Simulation summary

We ran PBEsol+U on zinc monoxide (-3% biaxial strain in the (10-10) plane) and found that its volume per atom is 10 Å³/atom. In experiments on unstrained ZnO (P63mc), the volume is 11.90 Å³/atom (293 K, diffraction).
When RbZnP in P6<sub>3</sub>/mmc (on the lattice of KZnP) is calculated with TASK, the computed lowest direct bandgap is 2.690 eV.
We ran HSE06 hybrid DFT on LiTlRuH<sub>6</sub> in P312 and found that its computed E<sub>g</sub> is 1.9 eV.
When TiNi4Al5 in P4/mmm is calculated with GGA-PBEsol, the softest optical mode frequency at q = 0 (negative if unstable) is 94.80 cm^-1, the phonon-limited basal-plane resistivity at room temperature is 11.56 μΩ·cm, the ρ<sub>c</sub> (phonon-limited, 300 K) is 17.37 μΩ·cm, the EPC constant λ is 0.267 and the electronic MFP λ<sub>e</sub> (T = 300 K) is 10.04 nm.